rock-salt NbC (Fm-3m), +1.5% uniaxial strain along [111] | MEAM (force field) | atomic volume 12 Å^3/atom [experimental value: unstrained NbC (Fm-3m): volume = 11.16 Å³/atom (diffraction)]
2H-SnS2, under uniaxial strain of -1% in the [1-100] direction | r²SCAN+D3(BJ) (remark: without LO-TO splitting) | highest optical phonon frequency at Γ 349 cm⁻¹ [experimental value: unstrained SnS2 (P-3m1): highest zone-centre phonon = 339 cm⁻¹ (single crystal, room-temperature far-infrared reflectivity)]
ordered In0.75Al0.25Sb (Pmm2, no. 25) | MACE-MPA-0 (machine-learned potential) | max. Γ phonon freq. (computed cell) 287.3 cm⁻¹
Ti3Mo4 (R-3m) | EAM (force field) | lowest zone-centre optic mode frequency (negative when imaginary) 149.9 cm⁻¹
ordered Mg0.5Cd0.5Se0.5Te0.5 (R3m, no. 160) | r²SCAN (remark: doubtful) | c-axis component of the lattice thermal conductivity tensor at room temperature 6.356 W/m·K
AlZnAsSe (R3m, no. 160) | GGA-PBEsol | theoretical smallest direct gap 1.341 eV
Ag-Ni-Co compound AgNi2Co3 (P4/mmm, no. 123) | r²SCAN+rVV10 | net magnetization 1.2 μ_B/atom
Ca3In2Al (P4/mmm) | PET-MAD-S 1.6 (machine-learned potential) | lowest zone-centre optic mode frequency (negative when imaginary) 69.93 cm⁻¹
lanthanum lutetium sulfide LaLu3S8 (P1, no. 1) | GGA-PBEsol | average electron effective mass 0.41 m0
lutetium nitride Lu3N2 (P-3m1, no. 164), at the lattice parameters of Sc3N2 | GGA-PBEsol | mean density of states in a window of roughly ±0.2 eV centred on EF 0.236 states/eV per atom | orientationally averaged unscreened plasma frequency 3.942 eV | ωp (basal plane) 4.584 eV | Drude plasma frequency for light polarized along c 2.141 eV | orientationally averaged ρλ figure of merit 19.04 10⁻¹⁶ Ω m² | basal-plane ρλ 14.04 10⁻¹⁶ Ω m²
titanium gallium nitride Ti2GaN (R-3m, no. 166), under an applied pressure of 20 GPa | TM | mean density of states in a window of roughly ±0.2 eV centred on EF 0.339 states/eV per atom | average vF 4.012 10⁵ m/s
Ti2W2Ru (I4/mmm) | DFT-LDA | mean density of states in a window of roughly ±0.2 eV centred on EF 0.566 states/eV per atom